First-principles data

the study of adsorption in HSE06+D4 (starting from r2SCAN's structures) predicts that a (0001)-oriented surface of rhombohedral NbInO₃ (R-3) has an adsorption energy E_ads of OH calculated using HSE06 with the D4 dispersion correction of 1.29 eV.

PBEsol predicts that tetragonal Mo₂Si (I4/mcm) has a shear modulus G of 125 GPa and an elastic modulus of 323 GPa.

r²SCAN gives ilmenite-type zinc metagermanate a surface oxygen vacancy formation energy of 4.50 eV.

r²SCAN predicts that a (0 1 0)-oriented surface of orthorhombic silicon monotelluride (Cmc2₁) has an E_vac − E_VBM of 4.68 eV.

r²SCAN predicts that a (2 1 1)-oriented surface of CsCl-type AlIr has an E_vac − EF of 4.88 eV.

r²SCAN predicts that orthorhombic Nb₅Ti₅Ge₆ (Amm2) has a mass per unit volume of 7.04 g/cm³, an energy relative to competing phases of 61 meV per atom, a cohesive energy Ec of 5.54 eV per atom and a density of states at the Fermi energy of 0.60 per eV per atom.

HSE06 gives La2ZnO4 (Cmce) a theoretical E_gap of 3.53 eV.

HSE06 gives rhombohedral InGeSe (R-3m) a magnetic moment of 0.00 μB/atom.

r²SCAN gives half-Heusler NiScSb (F-43m) a formation enthalpy of -0.98 eV per atom.

r2SCAN+rVV10 gives Cs4SrSn3Se9 (R3) a volume per atom of 35.0 A^3/atom. Measurements on Cs4SrSn3Se9 (R3) find a volume of 34.71 Å³/atom (293 K, diffraction).

r²SCAN predicts that the Bᵢ defect in Mn5Si3-type Zr₅Si₃ (P6₃/mcm) has a B–host binding energy for a single guest atom of 0.97 eV, a ΔV on adding one B atom of 4.0 Å^3 and a Δμ_tot of the cell upon incorporation of a single B atom of 0.00 Bohr magnetons.

PBE0 predicts that rhombohedral PdCa₇F₁₆ (R-3m) has a theoretical E_gap of 4.83 eV.